Computed values

DFT (PBEsol) run on half-Heusler LuNiBi, -1.5% biaxial strain in the (001) plane finished: elastic strain energy = 7.024 meV per atom, half-trace of the in-plane stress tensor (compression negative) = -3.416 GPa
DFT (PBE) run on Cd₂SnGeO₆ (R3) finished: electron effective mass m* = 0.19 m_0
HSE06 hybrid DFT run on GeTi₃O₈ (Pmmm) finished: calculated min. direct gap = 2.995 eV
HSEsol run on KPbBr3 (Pm-3m), at 2 GPa finished: calculated energy band gap = 1.8 eV
GW (G₀W₀@PBE) run on Mo₂SeTe₃ (P3m1) (remark: doubtful) finished: calculated energy band gap = 0.7 eV
r2SCAN meta-GGA run on In₂PAs (P3m1) finished: calculated energy band gap = 0.5 eV
DFT (PBEsol) run on Cd3Cu5 (Pmm2) finished: mean atomic volume = 15 Å^3/atom
DFT (PBEsol) run on β-antimony tetroxide, -0.8% uniaxial strain along [001] finished: a = 12.06 Å, cell parameter along the b axis = 4.889 Å, c-axis lattice parameter = 5.353 Å, density = 6.708 g/cm^3, average distance from each atom to its closest neighbor = 2.007 Å, shortest center-to-vertex distance in the Sb coordination polyhedron = 1.987 Å; vs experimental value: SbO2 (C2/c): a = 12.057, b = 4.835, c = 5.384 Å (single crystal, single-crystal X-ray diffraction, on the paper's own axes); unstrained SbO2 (cervantite, Pna21): density 6.64 g/cm³ (synthetic)
r²SCAN+D3(BJ) run on WMo₃S₄Te₄ (Pm) finished: shortest center-to-vertex distance in the W coordination polyhedron = 2.383 Å, d_max from W to its first coordination shell = 2.822 Å
PBE+D3(BJ) run on CdSnCu₂Se₄ (C2) finished: mean atomic volume = 20 Å^3/atom; vs experimental value: CdSnCu2Se4 (I-42m): volume 24.26 Å³/atom (diffraction)
DFT (PBEsol) run on CuO2 (Fd-3m), at 8 GPa finished: net magnetization = 0.0 μ_B/atom
DFT (PBEsol) run on BaSrHf₂O₆ (Pmm2), +3.6% uniaxial strain along [001], other dimensions held finished: calculated min. direct gap = 3.461 eV
PBE+D3 run on gallium selenide, two-dimensional (2D) nanosheet, +1% uniaxial strain along a shortest lattice vector finished: calculated energy band gap = 1.9 eV
r²SCAN+D3(BJ) run on In₃GaSe₃S (P3m1), at 1 GPa finished: mean atomic volume = 27 Å^3/atom
DFT (PBE) run on Dy₂Mn₁₄In₃ (R3̄) finished: mean atomic volume = 16 Å^3/atom
SevenNet-0 (machine-learned potential) run on LaFeSi (P4/nmm), -3% uniaxial strain along [001] finished: frequency of the lowest Γ-point optical mode (negative values denote imaginary frequencies) = 71.76 cm-1